Formula	Space group	System	Theory	Remark	Result	expt.
cotunnite-type BaI<sub>2</sub>	-	(001) biaxial strain, ε = +4.5%	DFT (PBEsol)	-	calculated band-gap energy 3.76 eV	-
ZrNb<sub>4</sub>N<sub>5</sub>	Immm	-	PBE+SOC	doubtful: it includes the strain energy of another functional's geometry	E<sub>form</sub> -1.34 eV/atom	-
PbSnTi<sub>2</sub>O<sub>6</sub>	P4/mmm	lattice parameters set to PbSnZr<sub>2</sub>O<sub>6</sub> values	DFT (PBEsol)	doubtful	harmonic mean of the directional hole effective masses 0.485 m0	-
C40 CrSi<sub>2</sub>	-	-	MACE-MPA-0 (machine-learned potential)	-	VRH shear modulus G 138.7 GPa; isotropic Young's modulus in the Voigt–Reuss–Hill (VRH) scheme 339.7 GPa; stiffness matrix element C11 365.0 GPa; stiffness matrix element C12 84.39 GPa; stiffness matrix element C13 136.0 GPa; stiffness matrix element C33 424.8 GPa	shear modulus = 153.3 GPa (single crystal), Young's modulus = 354.6 GPa, C11 = 372.2 GPa (single crystal), C12 = 45.3 GPa (single crystal), C13 = 82.6 GPa (single crystal), C33 = 385.2 GPa (single crystal)
YAlO<sub>3</sub>	R32	-	HSE06@PBE	-	calculated band-gap energy 6.04 eV	-
TaNbW<sub>2</sub>Se<sub>8</sub>	Pmm2	(010) biaxial strain, ε = +0.8%	GFN1-xTB (tight binding)	-	calculated band-gap energy 0.00 eV	-
ordered WGe<sub>0.5</sub>Si<sub>1.5</sub>	Cm	(001) plane strained biaxially by -3.6%, remaining dimensions unchanged	DFT (PBE)	-	density of states within about 0.2 eV of the Fermi energy 0.111 states/eV per atom; elastic strain energy 67.83 meV per atom; mean in-plane normal stress in the tension-positive convention -23.23 GPa	-
hexagonal Mg<sub>2</sub>Ni	P6<sub>2</sub>22	pressure: 20 GPa	SevenNet-0 (machine-learned potential)	-	volume 14.3 Å3/atom	Mg2Ni (P6222) at ambient pressure: volume = 17.25 Å³/atom (diffraction)
rock-salt SnTe	-	(110) biaxial strain, ε = +2%	revPBE	-	volume 34.6 Å3/atom	unstrained SnTe (Fm-3m): volume = 31.55 Å³/atom (diffraction)
MgCoO<sub>2</sub>	P3m1	-	DFT (PBEsol)	not the ground state	ρ 4.162 g/cc; average nearest-neighbor distance 1.946 Å; mean Co-site bond distance (CN = 4) 1.952 Å	-
Zn2SnGeO6	R3	+1.5% biaxial strain in the (10-10) plane	DFT (PBE)	-	calculated band-gap energy 1.16 eV	-
GaAlO<sub>3</sub>	R-3c	-	DFT (PBEsol)	-	calculated minimum direct band gap 2.991 eV	GaAlO3 (alloy, R-3c): band gap = 6.45 eV (film, XPS energy-loss onset)
ordered GeS<sub>1.5</sub>Se<sub>0.5</sub>	P3m1	-	rev-vdW-DF2	-	ρ 4.311 g/cc; average nearest-neighbor distance 2.459 Å; cell length a 3.474 Å; lattice constant c 11.81 Å; mean Ge-site bond distance (CN = 6) 2.468 Å	-
BiSbS3	Cm	-	PBE+D3(BJ)	-	volume 24.2 Å3/atom	-
MgCd<sub>5</sub>S<sub>3</sub>Te<sub>3</sub>	Pm	(001) biaxial strain, ε = +2.4%	DFT (PBE)	-	volume 30.9 Å3/atom	-
CsKMgSe<sub>2</sub>	P-4m2	-	r2SCAN meta-GGA	-	E<sub>form</sub> -1.03 eV/atom	-
alpha-Ta<sub>2</sub>C	P-3m1	(0001) biaxial strain, ε = -1.5%	PET-MAD-S 1.6 (machine-learned potential)	-	volume 13.6 Å3/atom	unstrained Ta2C (P-3m1): volume = 13.77 Å³/atom (293 K, diffraction)
CuBiSe<sub>2</sub>	R3m	-	MACE-MPA-0 (machine-learned potential)	-	E<sub>form</sub> -0.15 eV/atom	CuBiSe2 (phase not stated): formation enthalpy = -105.9 kJ/mol (298 K, EMF)
CoNiSiS<sub>4</sub>	Cm	-	MACE-MPA-0 (machine-learned potential)	-	K<sub>0</sub> 71 GPa	-
ScSbSe<sub>2</sub>Te	R3m	-	PBE+D3(BJ)	-	minimum optical phonon frequency ω<sub>min</sub> at the Γ point (imaginary modes negative) 61.30 cm^-1	-
MgZn5S4Te2	P3m1	+4.5% biaxial strain in the (0001) plane, other dimensions held	HSE06@PBE	-	calculated minimum direct band gap 1.106 eV	-
LiSbSe<sub>2</sub>	I4<sub>1</sub>/amd	(100) biaxial strain, ε = +0.75%	r2SCAN meta-GGA	-	volume 23.2 Å3/atom	-
YSc<sub>2</sub>Ga<sub>2</sub>N<sub>5</sub>	Imm2	-	DFT-LDA	-	average electron effective mass 0.29 m0	-
RbNaTa<sub>2</sub>O<sub>6</sub>	P4/mmm	-	DFT (PBE)	-	VRH shear modulus G 105.3 GPa; isotropic Young's modulus in the Voigt–Reuss–Hill (VRH) scheme 266.4 GPa; stiffness matrix element C11 410.8 GPa; stiffness matrix element C12 81.75 GPa; stiffness matrix element C13 74.70 GPa	-